Calculated properties

| crystal | space group | system | experiment | functional | remark | result |
|---|---|---|---|---|---|---|
| orthorhombic Al$_{5}$PAs$_{2}$Sb$_{2}$ | Imm2, no. 44 | - | - | HSE | - | calculated smallest direct gap 1.610 eV; hole mass (harmonic mean over directions) 0.253 m_e |
| orthorhombic SnSi$_{3}$ | Imm2, no. 44 | - | - | PET-OMat-S (machine-learned potential) | - | energy of formation 0.14 eV per atom |
| La3YO | Pm-3m | at 0.5 GPa | - | HSE | - | density of states within about 0.2 eV of the Fermi level 0.725 states/eV per atom |
| hexagonal LuPdSn | P$\bar{6}$2m, no. 189 | - | - | r²SCAN | - | energy of formation -0.93 eV per atom |
| orthorhombic GaBAsSb | Pmm2, no. 25 | - | - | DFT-LDA | - | bulk modulus 87 GPa |
| Co2C | Pnnm | - | - | HSE | without LO-TO splitting | top optical phonon 666 cm⁻¹ |
| tetragonal CaBe$_{2}$N$_{2}$ | I4/mcm, no. 140 | - | - | mBEEF | - | calculated band gap 3.01 eV |
| tetragonal Cs$_{2}$PdH$_{4}$ | P4$_{2}$/mnm, no. 136 | +2.4% uniaxial deformation along [001] | - | optB88-vdW | - | volume 23.8 Å³ per atom |
| CoSn | P63/mmc | - | - | rVV10 | - | volume 17.6 Å³ per atom |
| tetragonal Nb$_{3}$Fe$_{2}$Pd | P4/mmm, no. 123 | - | - | HSEsol | doubtful | volume 15.2 Å³ per atom |
| tetragonal Ti$_{4}$ZrN$_{4}$ | I4/m, no. 87 | cell parameters taken from Hf$_{4}$ZrN$_{4}$ | - | r²SCAN | - | lowest optical phonon at the zone centre (negative if imaginary) 133.2 cm⁻¹ |
| orthorhombic K$_{2}$Li$_{4}$BiSb | Pmm2, no. 25 | - | - | r2SCAN+SOC | - | volume 28.4 Å³ per atom |
| SiC | Cmmm | at 6 GPa | SiC (3C (zinc blende), F-43m) at ambient pressure: highest zone-centre phonon = 797.5 cm⁻¹ (292 K, FTIR reflectance) | PET-MAD-S 1.6+D3(BJ) (machine-learned potential) | without LO-TO splitting | top optical phonon 1445 cm⁻¹ |
| monoclinic CaTaVO$_{6}$ | Cm, no. 8 | - | - | evGW0@PBEsol | - | calculated band gap 5.18 eV |
| trigonal V$_{2}$CuCS$_{2}$ | P3m1, no. 156 | - | - | TM | doubtful: the cell isn't fully relaxed | density of states within about 0.2 eV of the Fermi level 0.446 states/eV per atom |
| rhombohedral PtPdCo$_{3}$Ni | R3m, no. 160 | - | - | GGA-PBEsol | - | bulk modulus 230 GPa |